First-principles data

Within DFT-PBEsol, tetragonal Hf2Ga(101) surface (I4/mcm, tetragonal) (6.2 Å slab) is found to have a theoretical band gap of 0.0 eV. When bulk Hf2Ga (C16 (Al2Cu type), I4/mcm) is measured, the band gap is 0 eV (a metal, no gap). An atomically thin sheet of monoclinic TaWS4 (Pm, monoclinic) (2-layer-thick film) was studied in rev-vdW-DF2, where its work function equals 6.1 eV. Fe12SnPbBi2 (P-6m2) was studied in DFT-PBEsol, where its formation energy equals 0.2 eV per atom. Within HSE06@PBE, an atomically thin sheet of SnBiSbTe4 is found to have an ionization potential of 5.3 eV. Within DFT-r2SCAN, fluorite-type Al2Cu (Fm-3m) is found to have a volume of 16 Å³ per atom. In experiments on Al2Cu (I4/mcm), the volume is 14.96 Å³/atom (diffraction). monoclinic HfTiSe2Te2 (Pm, monoclinic) was studied in rev-vdW-DF2, where its density of states within about 0.2 eV of the Fermi level equals 0.331 states/eV per atom. A (110)-oriented surface of anatase (TiO2) (6.7 Å slab) was studied in DFT-HSE06, where its theoretical band gap equals 3.7 eV. In the lab, bulk TiO2 (anatase, I41/amd) shows a band gap of 3.2 eV. In3GaN2As2 (Pm) was studied in PET-OMat-S (machine-learned potential), where its volume equals 21 Å³ per atom.